When orthorhombic GeZrO3 (space group No. 38) (at the lattice parameters of GeSnO3) is calculated with HSE06@PBE, the calculated smallest direct gap is 4.169 eV.

We ran PBEsol on tetragonal Ba2TiSnO6 (space group No. 123) (ε_biax = -2.4% in the (100) plane) (remark: doubtful) and found that its hole mass (harmonic mean over directions) is 1.043 m_e.

When trigonal InAl2Sb3 (space group No. 156) (pressure: 3 GPa) is calculated with HSE06@PBE, the calculated smallest direct gap is 1.593 eV.

When tetragonal PbSrSn2O6 (space group No. 121) is calculated with PBE0, the calculated smallest direct gap is 3.908 eV.

When Rb5Cl3Br2 (space group Immm) (+1% biaxial strain in the (001) plane, other dimensions held) is calculated with optB88-vdW, the mean electron mass is 0.39 m_e.

When KF (space group Fm-3m) (+1% uniaxial strain along [001]) is calculated with r2SCAN+D3(BJ)-ATM, the calculated band gap is 6.94 eV. Experiment gives unstrained KF (Fm-3m) a band gap of 10.8 eV.

We ran PBE on brizziite (sodium antimonate) and found that its volume is 14.0 Å³/atom. When it is measured, the volume is 12.92 Å³/atom (diffraction).

We ran PBE on Cd3SiO (space group Pm-3m) and found that its volume is 19.6 Å³/atom.

We ran LDA on trigonal Hf5NbN6 (space group No. 164) (ε_biax = -0.5% in the (0001) plane) and found that its calculated band gap is 0.00 eV.

We ran r²SCAN on orthorhombic NbSi3C2Ge2 (space group No. 38) and found that its density of states within about 0.2 eV of the Fermi level is 0.302 states/eV per atom.

When orthorhombic Ba2CuCrF8 (space group No. 69) is calculated with PET-OMat-S (machine-learned potential), the shear modulus (Hill average) is 13.97 GPa and the Young's modulus (Hill average) is 38.55 GPa.

We ran PBEsol on tetragonal BaPbTiSnO6 (space group No. 82) and found that its mean electron mass is 0.48 m_e.

We ran HSE06@PBE on trigonal WMoSe4 (space group No. 164) (uniaxial strain ε = -1.5% along [11-20]) and found that its calculated band gap is 1.20 eV. Experiment gives Mo0.5W0.5Se2 (monolayer, P63/mmc) an optical gap of 1.57 eV (monolayer, 300 K, photoluminescence).

When rhombohedral Ta6NbC7 (space group No. 166) is calculated with LAK, the volume is 11.4 Å³/atom.

We ran PBE on tetragonal Hf2Ni2Sn (space group No. 127) and found that its volume is 17.0 Å³/atom.

We ran HSE06@PBE on a 2D sheet of AsP (biaxial in-plane strain ε = +0.75%) and found that its calculated smallest direct gap is 1.440 eV.